Calculated properties

When Mg7Li in P-6m2, no. 187 ((0001)-plane biaxial strain: -1.5%, cell clamped out of plane) is calculated with SCAN, the density of states within about 0.2 eV of the Fermi level is 0.352 states/eV per atom.
We ran DFT-r2SCAN on B2 CdAu in Pm-3m and found that its volume is 18.9 Å³/atom. As measured, it has a volume of 18.30 Å³/atom (diffraction).
When hcp elemental cadmium is calculated with DFT-PBEsol, the lattice constant a is 2.936 Å, the lattice constant c is 5.741 Å, the density is 8.712 g/cm³ and the mean distance to the nearest neighbour is 2.936 Å. In the lab, it shows a = 2.979, c = 5.616 Å (hcp, 293 K) and a density of 8.65 g/cm³ (distorted hexagonal).
When LuZrPt4 in F-43m, no. 216 is calculated with DFT-PBEsol, the density is 16.65 g/cm³, the mean distance to the nearest neighbour is 2.794 Å, the lattice constant a is 7.474 Å and the mean distance from the Lu site to its 16 nearest neighbours is 3.133 Å.
We ran DFT-PBE on In4AlP4As in Imm2 and found that its volume is 25.8 Å³/atom.
We ran DFT-PBEsol on NbAs2 in I4/mmm and found that its elastic Debye temperature is 453.5 K.
When Pt2Pd2GeSi3 in Pm (at 20 GPa) is calculated with PET-OMat-S (machine-learned potential), the volume is 14.1 Å³/atom.
We ran DFT-PBEsol on WMo3 in P2/m, no. 10 (-1.2% uniaxial deformation along [001]) (remark: doubtful) and found that its energy relative to the unstrained cell is 2.533 meV/atom.